DFT results

r²SCAN0 run on trigonal ordered CdS0.5Te0.5 (P3m1) finished: theoretical smallest direct gap = 1.763 eV
HSE06 hybrid DFT run on triclinic TlTeH (P-1) finished: theoretical smallest direct gap = 0.750 eV
HSE06 hybrid DFT run on 2H-SiC, +1.6% (11-20) biaxial strain finished: theoretical smallest direct gap = 5.130 eV; vs experiment: unstrained SiC (cubic, F-43m): smallest direct gap 6.0 eV (300 K)
HSE06 hybrid DFT run on zincblende AlP (F-43m), -1.6% (111) biaxial strain finished: theoretical smallest direct gap = 4.263 eV; vs experiment: unstrained AlP (zincblende, F-43m): smallest direct gap 3.62 eV (300 K, excitonic gap, photoluminescence)
r2SCAN meta-GGA run on tetragonal LuPO4 (P4/nbm) finished: theoretical smallest direct gap = 5.252 eV; vs experiment: LuPO4 (I41/amd): optical gap 8.6 eV (host exciton creation energy)
r2SCAN meta-GGA run on CaAsH (P21/m), on the lattice of SrAsH finished: theoretical smallest direct gap = 1.228 eV
HSE06 hybrid DFT run on MgBe2ZnS4 (P-42m) finished: theoretical smallest direct gap = 4.234 eV
DD-RSH-CAM run on orthorhombic ordered ZnS0.75Se0.25 (Pmm2) finished: theoretical smallest direct gap = 3.554 eV
HSE06 hybrid DFT run on rhombohedral ordered CdS0.25Se0.75 (R3m) finished: theoretical smallest direct gap = 1.535 eV
DD-RSH-CAM+SOC run on monoclinic InOF (P21/c) finished: theoretical smallest direct gap = 4.307 eV
HISS+SOC run on orthorhombic ordered In0.8Ga0.2As (Imm2) finished: theoretical smallest direct gap = 0.784 eV; vs experiment: In0.8Ga0.2As (alloy, zinc blende, F-43m): band gap 0.55 eV (film, 77 K, photoluminescence)
GGA-PBEsol run on monoclinic TlHfS2Cl (P21/m), uniaxially strained by +3% along [010], zero transverse strain finished: theoretical smallest direct gap = 1.252 eV
HSE06+D3(BJ) run on orthorhombic ordered Bi2Te1.5S1.5 (Pmn21), +2.25% shear deformation between [010] and [100] finished: theoretical smallest direct gap = 1.241 eV; vs experiment: unstrained Bi2Te1.5S1.5 (alloy, R-3m): band gap 0.2 eV (ARPES at 10-80 K)
GW (G0W0 from PBEsol) run on rhombohedral SrCaZrPbO6 (R3), +1.6% strain applied along the [1-100] axis finished: theoretical smallest direct gap = 3.642 eV
HSE06 hybrid DFT run on orthorhombic AlBP2 (Pmc21) finished: theoretical smallest direct gap = 1.387 eV
DD-r²SCANH run on trigonal CsPbGaCl6 (P312), in the unit cell of CsPbInCl6 finished: theoretical smallest direct gap = 6.805 eV
HSE06 hybrid DFT run on tetragonal Ga2S5 (I4/m) finished: theoretical smallest direct gap = 2.851 eV
PBEsol+D3(BJ) run on Li4HF3 (Pm-3m), +0.75% shear strain between [110] and [001] finished: theoretical smallest direct gap = 6.888 eV
SCAN+rVV10 run on monoclinic SnWMoS6 (Cm), +1% strain applied along the [010] axis finished: theoretical smallest direct gap = 0.661 eV
DD-PBE0 run on monoclinic SrZnB2O5 (C2) finished: theoretical smallest direct gap = 7.798 eV
HSE06 hybrid DFT run on trigonal PNO (P32) finished: theoretical smallest direct gap = 7.484 eV
HSE06 hybrid DFT run on monoclinic Rb2CN2 (C2/m) finished: theoretical smallest direct gap = 4.085 eV
CAM-B3LYP run on rhombohedral Sn2SiSe6 (R-3) finished: theoretical smallest direct gap = 3.797 eV
HSE06 hybrid DFT run on trigonal HfPt2O6 (P-31m) finished: theoretical smallest direct gap = 3.408 eV